Computed values

With r2SCAN+rVV10, we obtain for Ti5NbC3 (C2/m) a formation energy of -0.72 eV atom⁻¹. Calculations on Mg₂NaF₅ (Cmcm, #63) with r²SCAN yield a formation energy of -3.56 eV atom⁻¹. With r2SCAN+rVV10, we obtain for Tb₅GeTe₄ (I4/m, #87) a formation energy of -1.55 eV atom⁻¹. With r²SCAN, we obtain for Mn₅As₄ (Cmc2₁, #36) a formation energy of -0.42 eV atom⁻¹. With r²SCAN, we obtain for GaCuY₂Ge₂ (Pmm2, #25) a formation energy of -0.78 eV atom⁻¹. With r²SCAN, we obtain for GeNb2O6 (C2/c) a formation energy of -2.53 eV atom⁻¹. Experimentally, BaSi (Cmcm) has a formation enthalpy of -100 kJ/mol (give or take 0.03, by Knudsen effusion). Calculations on BaSi (Cmcm, #63) with r2SCAN+rVV10 yield a formation energy of -0.56 eV atom⁻¹. With HSE06, we obtain for Th₂N₃H (P3m1, #156) a formation energy of -1.38 eV atom⁻¹. Calculations on CuFeO3 (R-3) with r2SCAN+U yield a formation energy of -1.17 eV atom⁻¹. With r²SCAN, we obtain for Sn₄Pd₆La (P-6m2, #187) a formation energy of -0.67 eV atom⁻¹. With HSEsol, we obtain for cubic Sn₂K₂O₃ a formation energy of -1.48 eV atom⁻¹. Calculations on TlHClF (Ima2) with optB86b-vdW yield a formation energy of -1.35 eV atom⁻¹. With r²SCAN, we obtain for La₄TlSe₃ (I4/mmm, #139) a formation energy of -1.83 eV atom⁻¹. Calculations on AuPd₇As₂ (I4/mmm, #139) with r²SCAN yield a formation energy of -0.29 eV atom⁻¹. Calculations on InSc₂Se (P6₃/mmc, #194) with r²SCAN yield a formation energy of -1.13 eV atom⁻¹. Calculations on PbZr₃N (Cmcm, #63) with r²SCAN yield a formation energy of -1.01 eV atom⁻¹. Calculations on Mg₂GeSiN₄ (Pc, #7) with r²SCAN yield a formation energy of -1.05 eV atom⁻¹. With r²SCAN, we obtain for Sn₂AgTh (P4/mmm, #123) a formation energy of -0.36 eV atom⁻¹. Calculations on ScV2O4 (I41/amd) with r2SCAN+U yield a formation energy of -2.90 eV atom⁻¹. Calculations on monoclinic double perovskite TaDySr₂O₆ with r2SCAN+rVV10 yield a formation energy of -3.54 eV atom⁻¹. With r²SCAN, we obtain for OsZr₆Sb₂ (P-62m, #189) a formation energy of -0.65 eV atom⁻¹. Calculations on PaSc3Ru3 (R3m) with r²SCAN yield a formation energy of -0.61 eV atom⁻¹. With r²SCAN, we obtain for Fe13Ge3 (Pm-3m) a formation energy of -0.03 eV atom⁻¹. Calculations on Sn₃Rh₂S₃ (R-3, #148) with r²SCAN yield a formation energy of -0.64 eV atom⁻¹. With r2SCAN+rVV10, we obtain for Bi₂CaSe₄ (R-3m, #166) a formation energy of -0.96 eV atom⁻¹. Calculations on V₂Ti₃O₉ (C2/c, #15) with r2SCAN+U yield a formation energy of -3.01 eV atom⁻¹. With r2SCAN+rVV10, we obtain for Sc₂ZnS₄ thiospinel a formation energy of -1.86 eV atom⁻¹. With r²SCAN, we obtain for CdZnTeS (R3m) a formation energy of -0.70 eV atom⁻¹. With r²SCAN, we obtain for Ta2WOs (Fm-3m) a formation energy of -0.35 eV atom⁻¹. Calculations on Sc₆Se₅ (P-3m1, #164) with r²SCAN yield a formation energy of -1.65 eV atom⁻¹. Experiment gives MgSiO3 (Pbca) a formation enthalpy of -1546 kJ/mol (298.15 K, critical evaluation of calorimetric and phase-equilibrium data). With r²SCAN, we obtain for enstatite (MgSiO₃) a formation energy of -3.07 eV atom⁻¹. With HSE06, we obtain for Rb3CuO2 (P21/c) a formation energy of -0.99 eV atom⁻¹.